1. AgBrCl [P21/m]: LDA electronic density of states near the Fermi level (within about 0.2 eV) 0.719 states/eV per atom
2. LuNiGa2 [Cmcm]: r2SCAN electronic density of states near the Fermi level (within about 0.4 eV) 0.358 states/eV per atom, VRH shear modulus G 65.16 GPa, Hill-averaged Young's modulus 163.6 GPa, VRH Poisson's ratio 0.256, longitudinal acoustic velocity (polycrystalline average) 4.560 km/s, shear sound speed (polycrystalline) 2.613 km/s
3. CoNiCuAl2 [P3m1]: EAM (force field) VRH shear modulus G 21.00 GPa, Hill-averaged Young's modulus 59.02 GPa, C11 131.6 GPa, C12 104.8 GPa, C13 71.47 GPa, C33 175.5 GPa
4. RuNiCuAl2 [I4mm], (110) face, thickness t = 8.4 Å: r2SCAN electronic density of states near the Fermi level (within about 0.2 eV) 0.512 states/eV per atom
5. Nb3WMo2 [Cmmm], (100) face, thickness t = 4.5 Å: r2SCAN+SOC electronic density of states near the Fermi level (within about 0.2 eV) 1.190 states/eV per atom
6. KInH [R-3m], Ba atom occupying a K lattice site (Ba_K), 1 of 8 replaced: SCAN (remark: doubtful: it includes the strain energy of another functional's geometry) substitutional energy -0.29 eV
7. MgSc2TaN4 [P2/m], W substituting for Ta, 1 in 4: HSE06 electronic density of states near the Fermi level (within about 0.4 eV) 0.137 states/eV per atom
8. SnGe5Se3Te3 [Cm]: PET-OMat-S (machine-learned potential) ΔHf -0.19 eV atom⁻¹
9. inverse Heusler Fe2CoGe: optB88-vdW electronic density of states near the Fermi level (within about 0.4 eV) 0.664 states/eV per atom, spin polarization ratio near the Fermi energy -4.09 %, highest spin moment of any atom 2.619 μB
10. MoRu2, (0001) film, about 13 Å thick, with cobalt in place of the outermost ruthenium: HSE06 electronic density of states near the Fermi level (within about 0.2 eV) 0.474 states/eV per atom, spin polarization ratio near the Fermi energy -2.46 %, highest spin moment of any atom 1.950 μB
11. BiAsSe3 [R3m], sheet, number of layers: 2: HISS EA 4.93 eV
12. K4HClBr2 [P2/m]: PBEsol (remark: doubtful) average electron effective mass 0.83 m_0
13. wurtzite indium monoantimonide: r2SCAN a-axis lattice constant 4.623 angstrom, c 7.609 angstrom [experiment: InSb (P63mc): a = 4.571, c = 7.522 Å (nanostructure, X-ray diffraction)]
14. o-MAX TiMo2AlC2: PBEsol VRH shear modulus G 141.2 GPa, Hill-averaged Young's modulus 353.0 GPa, C11 412.1 GPa, C12 157.5 GPa, C13 144.7 GPa, C33 396.3 GPa
15. Pb2SnSe3 [Cmmm], (010) face, thickness t = 9.1 Å: SCAN+rVV10 EA 3.83 eV
16. Na2AgCl3 [Immm], (010) face, thickness t = 11.1 Å: HSE06 calculated minimum direct energy gap 4.311 eV